First-principles data

Within r²SCAN, Mn6GaGe in P4/mmm (-1% biaxial strain in the (100) plane) is found to have a DOS within ~0.2 eV of EF of 0.623 states/eV per atom, a spin polarization near EF of -19.73 %, a largest local spin magnetic moment μ_spin of 3.806 μ_B, an E(ε) − E(0) of 1.316 meV atom⁻¹ and a mean in-plane stress σ∥ (positive = tensile) of -1.586 GPa.
Zn4BeMgS6 in Cm, monoclinic (+2% uniaxial deformation along [100]) was studied in r2SCAN0, where its calculated band-gap energy equals 4.79 eV.
MoNbO5 in P4/n, tetragonal (using the VMoO5 cell parameters) was studied in r²SCAN, where its DOS within ~0.4 eV of EF equals 0.356 states/eV per atom.
rock-salt CdO ((001) in-plane biaxial strain of -1.6%) was studied in r²SCAN, where its DOS within ~0.2 eV of EF equals 0.037 states/eV per atom, its E(ε) − E(0) equals 5.254 meV atom⁻¹ and its mean in-plane stress σ∥ (positive = tensile) equals -4.073 GPa.
Within PBEsol, Au2SrBa3O in C2/m, monoclinic is found to have a DOS within ~0.4 eV of EF of 0.722 states/eV per atom.
Within r²SCAN, cubic perovskite NbSrO3 in Pm-3m, cubic (at p = 10 GPa) is found to have a DOS within ~0.2 eV of EF of 0.224 states/eV per atom.
Within HSE06, CdBe4Se5 in P3m1, trigonal is found to have a cell volume per atom of 19.1 Å3/atom.
ordered In0.5Al0.5Te in R3m, rhombohedral was studied in TASK, where its DOS within ~0.2 eV of EF equals 0.093 states/eV per atom.
Within LDA, Al6In2N5As3 in P3m1, trigonal is found to have a calculated band-gap energy of 0.00 eV.
Ag2CdBr2I2 in P1 was studied in HSE06, where its calculated band-gap energy equals 2.95 eV.
Within rev-vdW-DF2, SeF6 in Im-3m (at 6 GPa) is found to have a CBM effective mass of 0.67 m_e.
CaCu2O3 in Pmmn (+3% uniaxial strain along [100]) was studied in PET-OMAD-S (machine-learned potential), where its cell volume per atom equals 12.2 Å3/atom.
SnCdLi2 in F-43m, cubic (using the Li2MgSn cell parameters) was studied in PBEsol, where its average nearest-neighbour interatomic distance equals 2.918 Å and its Cd-site bond length averaged over the 8 nearest neighbours equals 2.918 Å.
Rb2CoF4 in I4/mmm (spins ferromagnetic) was studied in PBEsol, where its calculated band-gap energy equals 0.00 eV.
C6H14O5 in C2, monoclinic (at p = 3 GPa) was studied in HLE16 (remark: doubtful), where its hole effective mass mh* harmonically averaged over directions equals 2.791 m_e.
Ga2AuRh4Fe in P4/mmm, tetragonal ((001) in-plane biaxial strain of +3%) was studied in PBEsol+DMFT, where its calculated band-gap energy equals 0.00 eV.
In2Fe6N in P4/mmm, tetragonal was studied in HLE17, where its total magnetic moment per atom equals 1.63 μ_B/atom.
Within r²SCAN, SrTa2O6 in P-31m (+2.4% biaxial strain in the (10-10) plane) is found to have a calculated minimum vertical band gap of 4.856 eV. In experiments on unstrained SrTa2O6 (orthorhombic, Pnma), the band gap is 4.4 eV.
CoNb in R-3m, rhombohedral was studied in HSE06, where its cell volume per atom equals 15.3 Å3/atom.
Within r²SCAN, AlAgS2 in R-3m, rhombohedral is found to have a calculated band-gap energy of 2.15 eV. When AlAgS2 (I-42d) is measured, the band gap is 3.13 eV (single crystal, room-temperature gap).
Ir2MnMg in R-3m, rhombohedral was studied in PBEsol, where its total magnetic moment per atom equals 0.00 μ_B/atom.
Within MEAM (force field), Cr3Ni in Pm-3n (+1% biaxial strain in the (001) plane, other dimensions held) is found to have an E(ε) − E(0) of 3.787 meV atom⁻¹ and a mean in-plane stress σ∥ (positive = tensile) of 4.870 GPa.
MnMoWV in P4/nmm, tetragonal was studied in MACE-MPA-0 (machine-learned potential), where its cell volume per atom equals 14.2 Å3/atom.
Zr2TaS6 in C2/m was studied in HSE06, where its calculated band-gap energy equals 0.00 eV.
Ni7V in P-6m2, hexagonal was studied in r²SCAN, where its bulk elastic modulus equals 235 GPa.
Within PBEsol+DMFT, Ag4Pd3Mn in Immm, orthorhombic is found to have a largest screened d-shell local moment in the paramagnetic phase of 4.148 μ_B and a highest instantaneous on-site magnetic moment of the d electrons of 4.215 μ_B.
Sr3BaO3 in Ima2, orthorhombic was studied in SevenNet-l3i5 (machine-learned potential), where its heat of formation equals -2.13 eV atom⁻¹.
C2H4N2Se2 in P21/c, monoclinic was studied in r2SCAN+D3(BJ) (remark: doubtful), where its hole effective mass mh* harmonically averaged over directions equals 1.279 m_e.
CuSiF6 in P-1, triclinic (using the CuGeF6 cell parameters) was studied in PBE0-1/3, where its calculated band-gap energy equals 7.40 eV.
Within OFR2, ZnNi2Y in Pmma, orthorhombic (under +2.4% shear between [100] and [001]) is found to have a calculated band-gap energy of 0.00 eV.
Within rVV10, Ta2RhTe6 in C2/m is found to have a Rh-site bond length averaged over the 6 nearest neighbours of 2.692 Å.
MgS in F-43m was studied in GW (G0W0 from PBE), where its calculated band-gap energy equals 5.09 eV.